DFT results

Formula & Space group & Case & Theory & Remark & Result & experimental value \\
\hline
SnGe2N4 & Imma & -2% biaxial strain in the (001) plane & HSE06@PBE & - & calculated electronic band gap 2.21 eV & - \\
ordered Ti₀.₅Zr₀.₅O₂ & P2₁ & lattice fixed to that of HfZrO₄ & GGA-PBE & - & CBM effective mass 2.94 mₑ & - \\
ordered Sn₀.₅Ge₁.₅SiN₄ & Pm & uniaxial strain ε = +1.6% along [100] & GGA-PBEsol & - & first-shell Si bond distance (max.) 1.808 Å; mean lateral strain ε_lat -0.617 % & - \\
AlCNi₃ & Pm3̄m & - & r²SCAN & - & cell volume per atom 10.5 Å^3/atom & - \\
chalcopyrite ZnSnAs₂ & - & - & GGA-PBE & - & cell parameter a 5.942 Å; cell parameter along the c axis 11.93 Å; calculated density 5.265 g/cc; ⟨dNN⟩ 2.538 Å; smallest first-neighbour distance of tin 2.660 Å; first-shell Sn bond distance (max.) 2.660 Å & a = 5.852, c = 11.705 Å (tetragonal), density 5.53 g/cm³ (298 K, pycnometry) \\
Co₂Pt₂GaGe & P6̄m2 & lattice fixed to that of Co₂Pt₂SiGe & GGA-PBE & - & density of states N(E) averaged over approximately EF ± 0.2 eV 0.791 states/eV per atom; spin polarization P close to the Fermi level -38.08 %; largest on-site spin moment 0.970 Bohr magnetons & - \\
Li2NbSbSe6 & R-3 & - & GGA-PBEsol & - & density of states N(E) averaged over approximately EF ± 0.2 eV 0.522 states/eV per atom & - \\
white tin (Sn) & - & - & r²SCAN & - & cell volume per atom 27.5 Å^3/atom & volume 27.05 Å³/atom (diffraction) \\
L12 Fe3Ga & Pm-3m & no spin & GGA-PBE & - & density of states N(E) averaged over approximately EF ± 0.4 eV 2.392 states/eV per atom; relative energy vs. the run started from ferromagnetic order 507.4 meV per Fe atom & - \\
Sr₂GaVO₆ & Fm3̄m & - & RPBE & doubtful & directionally averaged hole effective mass (harmonic mean) 1.166 mₑ & - \\
MgZn₅O₆ & C222 & uniaxial strain ε = +3% along [001] & GGA-PBEsol & - & cell volume per atom 11.9 Å^3/atom & - \\
Cr₄Tl₁₃Si₄ & Imm2 & - & GGA-PBE & - & cell volume per atom 24.9 Å^3/atom & - \\
InAlMgO4 & R3m & - & SevenNet-l3i5 (machine-learned potential) & - & formation energy from the elements -2.40 eV/atom & - \\
HfSe₂ & P6₃/mmc & - & rev-vdW-DF2 & doubtful & density of states N(E) averaged over approximately EF ± 0.2 eV 0.120 states/eV per atom & - \\
Au2NiIn & Pmmm & - & GGA-PBEsol & - & calculated density 14.69 g/cc; ⟨dNN⟩ 2.828 Å; cell parameter a 3.988 Å; average Ni-site bond length (12 nearest neighbors) 2.831 Å & - \\
LiPtAuGa & F4̄3m & - & TPSS & - & density of states N(E) averaged over approximately EF ± 0.2 eV 0.328 states/eV per atom; average vF 10.10 10⁵ m/s & - \\
ZnSiN2 & R3m & +2.4% biaxial strain in the (0001) plane, other dimensions held & GGA-PBEsol & - & strain energy Es 16.09 meV/atom; ⟨σ∥⟩ (tension positive) 9.958 GPa & - \\
PtH₄ & I4₁md & (001)-plane biaxial strain: +2% & PET-OMAD-S (machine-learned potential) & - & frequency of the lowest Γ-point optical mode (negative values denote imaginary frequencies) -79.31 cm-1 & - \\
ordered Hf₁.₅Zr₀.₅N & Amm2 & - & AM05 & - & cell volume per atom 15.3 Å^3/atom & - \\
InBi & Immm & - & MACE-MPA-0 (machine-learned potential) & - & cell volume per atom 30.6 Å^3/atom & InBi (P4/nmm): volume 29.88 Å³/atom (diffraction) \\
PbSn₂C₃ & P3m1 & - & PET-OMat-S (machine-learned potential) & without LO-TO splitting & highest optical phonon frequency at Γ 610 cm-1 & - \\
HfGe5N8 & R-3m & - & PET-OMat-S+D3(BJ) (machine-learned potential) & - & elastic tensor component C44 134.8 GPa & - \\
CsTlCl₃ & Fm3̄m & (001)-plane biaxial strain: -1% & GGA-PBEsol & - & CBM effective mass 0.24 mₑ & - \\
Sr₂ZnP₂ & Ibam & - & GGA-PBE & - & cell parameter a 6.514 Å; b-axis length 12.53 Å; cell parameter along the c axis 6.229 Å; calculated density 3.954 g/cc; ⟨dNN⟩ 2.737 Å & - \\